Computed values

crystal; space group; system; theory; result; measured
BaSnO2; P4mm; -; DFT (LDA); "elastic constant C33 60.07 GPa; elastic constant C44 46.46 GPa; Poisson's ratio (Hill average) 0.292"; -
CsScMo2O8; P-3m1; -; DFT (PBE); "elastic constant C33 17.31 GPa; elastic constant C44 11.77 GPa; Poisson's ratio (Hill average) 0.232; longitudinal speed of sound in a polycrystal 3.629 km/s; transverse speed of sound in a polycrystal 2.143 km/s; elastic Debye temperature 256.4 K"; -
C40 vanadium disilicide; -; -; DFT (PBE); "elastic constant C33 438.0 GPa; elastic constant C44 134.3 GPa"; C33 = 422.3 GPa (experimental value quoted from Chu et al. 1996), C44 = 135.7 GPa (experimental value quoted from Chu et al. 1996)
bismuth telluride; R-3m; -; PBE+D3(BJ); "elastic constant C33 50.51 GPa; elastic constant C44 35.44 GPa; Poisson's ratio (Hill average) 0.245"; C33 = 47.7 GPa (280 K, ultrasound), C44 = 27.4 GPa (at room temperature, on a single crystal)
Ga2SeS; P-6m2; -; r2SCAN+D4; "elastic constant C33 33.36 GPa; elastic constant C44 8.67 GPa; Poisson's ratio (Hill average) 0.241"; -
LiNbO3-type magnesium metasilicate; -; -; DFT (PBEsol); "elastic constant C33 380.6 GPa; elastic constant C44 139.6 GPa; Poisson's ratio (Hill average) 0.236; longitudinal speed of sound in a polycrystal 10.40 km/s; transverse speed of sound in a polycrystal 6.108 km/s; elastic Debye temperature 990.9 K"; "MgSiO3 (bridgmanite, Pnma): transverse speed of sound = 6.69 km/s; MgSiO3 (orthorhombic): Poisson's ratio = 0.216 (single crystal, 298 K, Hill average from single-crystal elastic constants, Brillouin scattering); MgSiO3 (perovskite, Pnma): longitudinal speed of sound = 10.94 km/s (298 K, isotropic average); MgSiO3 (phase not stated): Debye temperature = 710 K"
In2GaAs3; I-4m2; on the lattice of In2GaP3; DFT (PBEsol); "elastic constant C33 123.3 GPa; elastic constant C44 37.63 GPa; Poisson's ratio (Hill average) 0.364; longitudinal speed of sound in a polycrystal 4.694 km/s; transverse speed of sound in a polycrystal 2.169 km/s; elastic Debye temperature 253.9 K"; -
WZ indium phosphide; -; -; DFT (PBE); "elastic constant C33 119.4 GPa; elastic constant C44 25.76 GPa; Poisson's ratio (Hill average) 0.278; Vickers hardness (empirical estimate) 4.670 GPa; longitudinal speed of sound in a polycrystal 4.689 km/s; transverse speed of sound in a polycrystal 2.599 km/s"; "InP (F-43m): Poisson's ratio = 0.292 (isotropic average of measured elastic constants), longitudinal speed of sound = 4.99 km/s, transverse speed of sound = 3.1 km/s; InP (sphalerite, F-43m): Knoop hardness = 535 kgf/mm² (H15 load)"
La2Ag4TlCd; P4/mmm; -; DFT (PBE); "elastic constant C33 72.02 GPa; elastic constant C44 11.44 GPa; Poisson's ratio (Hill average) 0.414; longitudinal speed of sound in a polycrystal 2.896 km/s; transverse speed of sound in a polycrystal 1.111 km/s; elastic Debye temperature 129.7 K"; -
CoRuSn4; P4/mmm; -; RPBE; "elastic constant C33 158.4 GPa; elastic constant C44 31.68 GPa; Poisson's ratio (Hill average) 0.337; longitudinal speed of sound in a polycrystal 4.273 km/s; transverse speed of sound in a polycrystal 2.117 km/s; elastic Debye temperature 254.0 K"; -
InGaP2; P-4m2; on the lattice of InGaAs2; DFT (LDA); "elastic constant C33 84.55 GPa; elastic constant C44 46.61 GPa; Poisson's ratio (Hill average) 0.168; longitudinal speed of sound in a polycrystal 4.830 km/s; transverse speed of sound in a polycrystal 3.052 km/s; elastic Debye temperature 342.6 K"; -
anatase-type tin dioxide; -; -; rVV10; "elastic constant C33 182.8 GPa; elastic constant C44 32.60 GPa; Poisson's ratio (Hill average) 0.355; longitudinal speed of sound in a polycrystal 5.892 km/s; transverse speed of sound in a polycrystal 2.792 km/s; elastic Debye temperature 384.8 K"; "SnO2 (P42/mnm): Poisson's ratio = 0.291 (polycrystal, 293 K), transverse speed of sound = 3.75 km/s (polycrystal, ultrasonic), Debye temperature = 570 K; SnO2 (rutile, P42/mnm): longitudinal speed of sound = 7.14 km/s (polycrystal)"
layered lithium cobalt oxide; -; -; DFT (r2SCAN); "elastic constant C33 242.3 GPa; elastic constant C44 67.40 GPa; Poisson's ratio (Hill average) 0.242; longitudinal speed of sound in a polycrystal 7.666 km/s; transverse speed of sound in a polycrystal 4.472 km/s; elastic Debye temperature 740.2 K"; Poisson's ratio = 0.24 (pulse-echo ultrasound), longitudinal speed of sound = 6.96 km/s (roughly, at 95% of full density, by pulse-echo ultrasound, on a textured polycrystal), transverse speed of sound = 4.09 km/s (roughly, at 95% of full density, by pulse-echo ultrasound, on a textured polycrystal)
MoSi3C4; P3m1; -; GFN1-xTB (tight binding); "elastic constant C33 317.9 GPa; elastic constant C44 47.09 GPa; Poisson's ratio (Hill average) 0.323; longitudinal speed of sound in a polycrystal 7.988 km/s; transverse speed of sound in a polycrystal 4.086 km/s; elastic Debye temperature 595.2 K"; -
CaPbTe2; P4/mmm; -; DFT (PBE); "elastic constant C33 94.66 GPa; elastic constant C44 13.51 GPa; Poisson's ratio (Hill average) 0.256; longitudinal speed of sound in a polycrystal 3.341 km/s; transverse speed of sound in a polycrystal 1.913 km/s; elastic Debye temperature 194.9 K"; -
LaSc2S4Br; P4/mmm; -; DFT (r2SCAN); "elastic constant C33 78.08 GPa; elastic constant C44 7.69 GPa; Poisson's ratio (Hill average) 0.366; longitudinal speed of sound in a polycrystal 5.081 km/s; transverse speed of sound in a polycrystal 2.339 km/s; elastic Debye temperature 253.8 K"; -